Calculations on Sr2Au [Pnnm] (+1.2% biaxial strain in the (010) plane) with r2SCAN meta-GGA yield a DOS near E_F (about ±0.2 eV) of 0.593 states/eV per atom, an E_strain of 1.160 meV/atom and a mean in-plane stress σ_∥ (positive = tensile) of 0.318 GPa. Calculations on ordered Mg0.4Hg0.6S0.2Te0.8 [R3m] with DFT (PBEsol) yield a lowest zone-center optical phonon frequency (negative if imaginary) of 14.45 cm-1. Calculations on LaCuTe [P-6m2] (on the lattice of LaPdTe) with DFT (PBEsol) yield a computed electronic band gap of 0.00 eV. With r²SCAN+D3(BJ), we obtain for indium(II) sulfide [R-3m] ((0001) in-plane biaxial strain of -2%) a mean atomic volume of 25.8 Å³/atom. In experiments on unstrained InS (Pnnm), the volume is 23.29 Å³/atom (diffraction). Calculations on Ce1 O4 Sn1 [P4/mmm] ((001) in-plane biaxial strain of -3%) with SevenNet-l3i5 (machine-learned potential) (remark: without LO-TO splitting) yield a maximum zone-center phonon frequency (no LO-TO splitting) of 596 cm-1. Calculations on ordered PbSnSe0.5S0.5Te [Pm] with r²SCAN+rVV10 yield a computed minimum direct energy gap of 0.260 eV. Calculations on Au3Ag4 [Immm] (+1.2% uniaxial strain along [010]) with r2SCAN meta-GGA yield a mean atomic volume of 17.4 Å³/atom. With r2SCAN meta-GGA, we obtain for ordered Hg0.8Zn0.2S0.4Se0.6 [Imm2] a mean atomic volume of 26.6 Å³/atom. Calculations on Ag2 Ge1 Hg1 S3 Te1 [Cm] ((001) in-plane biaxial strain of +1.5%) with GW (G0W0 from r²SCAN) (remark: doubtful) yield a computed electronic band gap of 0.68 eV. With r2SCAN meta-GGA, we obtain for Ba1 Cr1 O6 Sr1 Ta1 [F-43m] (at a pressure of 6 GPa) (remark: not the ground state; without LO-TO splitting) a maximum zone-center phonon frequency (no LO-TO splitting) of 862 cm-1. Calculations on CdPbS2 [P4/mmm] with DFT-LDA yield a DOS near E_F (about ±0.2 eV) of 0.162 states/eV per atom and a mean magnitude of the group velocity on the Fermi surface of 6.096 10⁵ m/s. With LAK, we obtain for Ru1 Sn3 Sr1 [I4mm] a DOS near E_F (about ±0.2 eV) of 0.688 states/eV per atom. Calculations on zirconium trisulphide [P21/m] with r²SCAN+D3(BJ) yield a lowest zone-center optical phonon frequency (negative if imaginary) of 83.36 cm-1. With DFT (PBEsol), we obtain for TiPd2Cu [I4/mmm] a computed electronic band gap of 0.00 eV. Calculations on As2 Hg1 [Pna21] with HSE06 hybrid DFT yield a Θ_D (elastic) of 203.6 K. Calculations on ordered CuGaS0.5Te1.5 [C2] ((001) in-plane biaxial strain of +1%) with HSE06 hybrid DFT yield an a of 13.08 Å, a lattice constant b of 5.969 Å, a c-axis length of 5.830 Å, a D_calc of 5.543 g/cm³, an average nearest-neighbour interatomic distance of 2.445 Å and a distance from gallium to the closest atom in its first coordination shell of 2.357 Å. Calculations on IrRu2 [Immm] with HSE06 hybrid DFT yield a computed electronic band gap of 0.00 eV. Calculations on Au2CdI4 [P-42m] with DFT-LDA yield a lowest zone-center optical phonon frequency (negative if imaginary) of 15.49 cm-1. Calculations on ordered Sn0.5Si0.5O2 [Cmmm] ((010) in-plane biaxial strain of +3%) with DFT (PBEsol) yield an E_strain of 36.59 meV/atom and a mean in-plane stress σ_∥ (positive = tensile) of 18.63 GPa. With BEEF-vdW, we obtain for lithium nickel dioxide [P21/c] a mean atomic volume of 8.7 Å³/atom. Calculations on As1 Ca4 Cl1 S1 Se1 [I-4m2] ([100] axis strained uniaxially by -1%) with DFT (PBEsol) yield an E_strain of 0.893 meV/atom and an applied uniaxial stress (σ > 0 for tension) of -1.197 GPa. Calculations on Li1 Na1 O4 Se1 [I-4] with MS-B86bl yield an electron band mass of 0.75 m_0. Calculations on La6N4TeS [C2/m] with HISS yield a mean atomic volume of 21.6 Å³/atom. Calculations on Nb2VMo [F-43m] with r2SCAN meta-GGA yield a DOS near E_F (about ±0.2 eV) of 1.173 states/eV per atom and a mean magnitude of the group velocity on the Fermi surface of 4.982 10⁵ m/s. Calculations on Al2 B1 Rh6 [Fm-3m] with PET-MAD-S 1.6 (machine-learned potential) yield an enthalpy of formation of -0.61 eV/atom. Calculations on Ca1 Se2 [C2/c] with AFQMC yield a cohesive energy of the solid of 3.798 eV/atom. With LAK, we obtain for magnesium metasilicate [C2/m] ((001) in-plane biaxial strain of +1.6%) a computed minimum direct energy gap of 5.748 eV. In the lab, unstrained MgSiO3 (enstatite, Pbca) shows a band gap of 8.8 eV (300 K, normal-incidence specular reflectance). Calculations on ordered CdSiP0.5As1.5 [C2] with r²SCAN+SOC yield a mean atomic volume of 23.2 Å³/atom. With HSE06 hybrid DFT, we obtain for B1 In1 Sb2 [P-4m2] ([001] axis strained uniaxially by -0.8%) a DOS near E_F (about ±0.2 eV) of 0.028 states/eV per atom. Calculations on BN [P-6m2] (-4.5% uniaxial strain along [1-100]) with GFN1-xTB (tight binding) yield a computed minimum direct energy gap of 4.055 eV. As measured, BN (hexagonal layered, P63/mmc) has a smallest direct gap of 6.36 eV (film, 300 K, photocurrent excitation spectroscopy). Calculations on Br1 Li2 Lu1 O6 [R-3] (at a pressure of 8 GPa) with HSEsol yield a computed minimum direct energy gap of 3.852 eV. Calculations on Bi1 Cs1 F6 K2 [R3] with DFT (PBEsol) yield a lowest zone-center optical phonon frequency (negative if imaginary) of 57.62 cm-1, an average high-frequency dielectric constant of 2.248, a zero-frequency electronic refractive index (directional average) of 1.499 and a birefringence n_∥ − n_⊥ relative to the optic axis of -0.017.